Crystal  Space group  Case  Theory  Remark  Result  experiment
Sb6TeSe5  P3m1  on the lattice of Bi6TeSe5  PBE+D3(BJ)  -  average nearest-neighbor distance 2.924 Å; first-shell ⟨d⟩ at the Sb site 3.003 Å  -
GdOBr  P4/nmm  -1% biaxial strain in the (001) plane  PBE+D3(BJ)  -  lattice strain perpendicular to the (001) planes 2.189 %  -
Ba2ZnTeO6  Fm-3m  under biaxial strain of +2% in the (001) plane  GGA-PBEsol  doubtful  computed bandgap energy 0.63 eV  unstrained Ba2ZnTeO6 (12-layer polytype, R-3m): band gap 3.52 eV (powder, UV-visible absorption)
FeCo4Ni3  P-4m2  -  MACE-MPA-0 (machine-learned potential)  without LO-TO splitting  highest-frequency Γ mode without LO–TO splitting 247 cm-1  -
SnGeO4  Cmmm  +1.5% uniaxial strain along [010], other dimensions held  WC  -  computed lowest direct band-gap energy E_dir 0.445 eV  -
RuCu  Pm-3m  -  PET-OMat-S (machine-learned potential)  -  enthalpy of formation 0.44 eV atom⁻¹  -
dinickel germanide  Pnma  +1.5% equibiaxial strain in (010), other strain components zero  GGA-PBE  -  mean density of states in a window of roughly ±0.4 eV centred on EF 0.505 states/eV per atom; E_strain 5.339 meV/atom; mean in-plane stress σ∥ (positive = tensile) 4.745 GPa  -
NiAs-type vanadium monophosphide  -  -  GGA-PBE  -  lattice parameter a 3.139 Å; cell parameter along the c axis 6.259 Å; crystal density 5.092 g/cm3; average nearest-neighbor distance 2.395 Å  a = 3.18, c = 6.22 Å (powder X-ray diffraction), density 5 g/cm³ (hexagonal, theoretical density)
ordered InAl0.5Ga0.5Se3  P-6m2  -  LDA  doubtful: it includes the strain energy of another functional's geometry  enthalpy of formation -0.50 eV atom⁻¹  -
FePtPdNi  Pmmm  -  optB86b-vdW  -  mean density of states in a window of roughly ±0.2 eV centred on EF 0.922 states/eV per atom; mean Fermi velocity ⟨vF⟩ 2.851 10⁵ m/s; spin polarisation of the electronic states near the Fermi level -59.61 %; largest local magnetic moment (spin contribution) 3.153 Bohr magnetons  -
fluorite-type nickel disilicide  -  -  rSCAN  -  mean density of states in a window of roughly ±0.2 eV centred on EF 0.273 states/eV per atom; mean Fermi velocity ⟨vF⟩ 6.789 10⁵ m/s  -
Fe2Co3Pt3  P4mm  lattice parameters set to Fe2Co3Ni3 values  GGA-PBE  -  net magnetization 1.25 μB per atom  -
Ti3AlGe  Pm-3m  -  PET-MAD-S 1.6 (machine-learned potential)  -  atomic volume 20.2 A^3/atom  -
Au2AgSn  Fm-3m  -  SevenNet-0 (machine-learned potential)  -  enthalpy of formation -0.08 eV atom⁻¹  -
MgZnO2  Cm  -  GGA-PBEsol  -  shortest interatomic distance involving Zn 1.965 Å  -
YBi2O4Cl  P4/mmm  under biaxial strain of +0.75% in the (110) plane  GGA-PBEsol  -  ε(0) 25.9  -
Rb2VCS  P-6m2  -  r²SCAN  -  mean density of states in a window of roughly ±0.2 eV centred on EF 0.584 states/eV per atom; spin polarisation of the electronic states near the Fermi level 56.35 %; largest local magnetic moment (spin contribution) 1.225 Bohr magnetons  -
Mn6AlGe  P4/mmm  -  PET-OMat-S (machine-learned potential)  not the ground state; doubtful: it relaxed to a cell whose proportions differ from the given one's by over 8%  enthalpy of formation -0.13 eV atom⁻¹  -
LaCu4Al8  I4/mmm  -  rSCAN  -  mean density of states in a window of roughly ±0.4 eV centred on EF 0.258 states/eV per atom  -
HfZr3O8  P-4m2  -1% uniaxial strain along [110]  GGA-PBE  -  computed lowest direct band-gap energy E_dir 4.209 eV  -
AgOsCa2O6  Fm-3m  -  MACE-MPA-0 (machine-learned potential)  -  atomic volume 14.1 A^3/atom  -
WVS2Se2  P3m1  lattice parameters set to WMoS2Se2 values  TPSS  -  net magnetization 0.14 μB per atom  -
platinum diarsenide  C2/c  -  LDA  -  G_Hill 54.98 GPa; Hill Young's modulus EH 141.5 GPa; Poisson's ratio from the Hill-averaged bulk and shear moduli 0.287; longitudinal sound velocity vl (polycrystalline) 4.304 km/s; S-wave velocity of the polycrystalline material 2.354 km/s  -
Y2PdInSn4  P4/mmm  -  GGA-PBE  -  mean density of states in a window of roughly ±0.2 eV centred on EF 0.478 states/eV per atom  -
Ta2O5  Pbam  -  GGA-PBE  -  computed lowest direct band-gap energy E_dir 2.950 eV  Ta2O5 (Amm2): band gap 4.0 eV (powder, diffuse reflectance)
GeTi2O6  C222  -  rigid-ion Morse (force field)  -  G_Hill 18.57 GPa; Hill Young's modulus EH 52.39 GPa; Poisson's ratio from the Hill-averaged bulk and shear moduli 0.411; longitudinal sound velocity vl (polycrystalline) 6.813 km/s; S-wave velocity of the polycrystalline material 2.652 km/s; ΘD (elastic) 338.6 K  -
Sr4As2O  I4/mmm  -  HSE06@PBE  -  computed lowest direct band-gap energy E_dir 2.052 eV  -
ordered MoSe0.5Te1.5  -  two-dimensional structure  GGA-PBEsol  doubtful  EA 3.65 eV  -
chalcopyrite magnesium silicon nitride  -  +2% [110] uniaxial strain  GGA-PBEsol  -  E_strain 2.249 meV/atom; axial stress under uniaxial loading (tensile positive) 3.493 GPa  -
CoCl2  -  sheet  PET-OMat-S (machine-learned potential)  -  wavenumber of the lowest-lying optical phonon at the Brillouin zone centre (negative if imaginary) 140.8 cm-1  -
TiVNbN3  P3m1  -  BLYP  doubtful: it includes the strain energy of another functional's geometry  enthalpy of formation -1.35 eV atom⁻¹  -
AlBN2  P-6m2  -  GW (G0W0@PBE)  -  computed bandgap energy 3.95 eV  -